DFT results

## CuCoAs (P4/nmm)
MACE-MPA-0 (machine-learned potential) results
remark: without LO-TO splitting
maximum zone-center phonon frequency (no LO-TO splitting): 220 cm-1

## Ag₅Zr (P4/mmm)
r2SCAN results
lattice constant a: 2.972 angstrom
lattice constant c: 12.29 angstrom
ρ_calc: 9.646 g/cc
mean nearest-neighbor separation: 2.898 angstrom

## Ni2AgS4 (P2/m)
MACE-MPA-0 (machine-learned potential) results
volume: 17.5 A^3/atom

## Cd5Cu (Cmmm)
PET-OMAD-S (machine-learned potential) results
volume: 18.7 A^3/atom

## Mo2WIn3O12 (C2/m)
LDA results
computed E_gap: 0.00 eV

## Hg₂AuAg₃O₈ (P1̄)
r2SCAN results
volume: 13.0 A^3/atom

## ordered Ca₅N₂Se₀.₅S₁.₅ (P1)
HSE12s+SOC results
computed minimum vertical band gap: 2.353 eV

## Mo₃Ti (Fm3̄m)
vdW-DF3-opt2 results
K0: 229 GPa

## Nb2BiS6 (C2/m), -1.5% biaxial strain in the (001) plane
HSE12s results
computed E_gap: 0.00 eV

## ZrHf₂SiS₈ (P4̄2m)
HSE06 results
computed E_gap: 1.55 eV

## Föppl-structure LiO, biaxially strained by -4.5% in the (101̄0) plane
AM05 results
computed E_gap: 2.54 eV
measured: unstrained LiO (P63/mmc): optical gap = 3.0 eV (powder, 295 K, UV/Vis diffuse reflectance)

## AlNi₁₂P₃ (P4/mmm)
r2SCAN results
mean density of states in a window of roughly ±0.4 eV centred on EF: 0.735 states/eV per atom
isotropic shear modulus μ (Hill approximation): 89.55 GPa
modulus of elasticity (Hill average): 236.6 GPa
C11: 317.6 GPa
C12: 173.0 GPa
C13: 172.0 GPa